{"formula": "Li₂InI₃", "sg": "No. 115", "case": "at a pressure of 4 GPa", "xc": "BEEF-vdW", "V/N [Å^3/atom]": 30.0}
{"formula": "Li₂MgGeTe₄", "sg": "No. 82", "xc": "PET-MAD-S 1.6 (machine-learned potential)", "V/N [Å^3/atom]": 31.2}
{"formula": "HfNiAg", "sg": "No. 107", "xc": "r²SCAN", "V/N [Å^3/atom]": 16.2}
{"formula": "Sr4Br3Cl5", "sg": "Pm", "xc": "PET-OMAD-S+D3(BJ) (machine-learned potential)", "V/N [Å^3/atom]": 29.4}
{"formula": "SrZnNiSi₂N", "sg": "No. 22", "xc": "HISS", "V/N [Å^3/atom]": 15.4}
{"formula": "4H-ZnS", "case": "+2.4% uniaxial strain parallel to [11-20]", "xc": "LDA", "V/N [Å^3/atom]": 19.2, "expt.": "unstrained ZnS (4-layer polytype, P63mc): volume = 19.81 Å³/atom (diffraction)"}
{"formula": "Mg4AuIn", "sg": "I422", "xc": "HSE", "V/N [Å^3/atom]": 22.1}
{"formula": "tetragonal YC₂", "case": "-1% uniaxial strain parallel to [110]", "xc": "GGA-PBEsol", "V/N [Å^3/atom]": 13.4, "expt.": "unstrained YC2 (I4/mmm): volume = 13.95 Å³/atom (diffraction)"}
{"formula": "ZrPt₂S₂Se₄", "sg": "No. 156", "xc": "HSE06+D3(BJ)", "V/N [Å^3/atom]": 20.0}
{"formula": "Heusler YCu2In", "sg": "Fm-3m", "xc": "r²SCAN", "V/N [Å^3/atom]": 17.9, "expt.": "volume = 17.98 Å³/atom (diffraction)"}
{"formula": "RaMg₂Se₃", "sg": "No. 71", "xc": "PET-MAD-S 1.6 (machine-learned potential)", "V/N [Å^3/atom]": 27.5}
{"formula": "SrScPt2Ga2", "sg": "P-3m1", "xc": "optB88-vdW", "V/N [Å^3/atom]": 20.8}
{"formula": "Mg₂TaCu", "sg": "No. 139", "xc": "r²SCAN", "V/N [Å^3/atom]": 17.1}
{"formula": "BiSbSSe₂", "sg": "No. 8", "xc": "rVV10", "V/N [Å^3/atom]": 28.1}
{"formula": "Ba₄TeSeH₄", "sg": "No. 65", "xc": "SevenNet-0 (machine-learned potential)", "V/N [Å^3/atom]": 26.8}
{"formula": "RuNi₂Cu", "sg": "No. 187", "xc": "PET-OMat-S (machine-learned potential)", "V/N [Å^3/atom]": 12.0}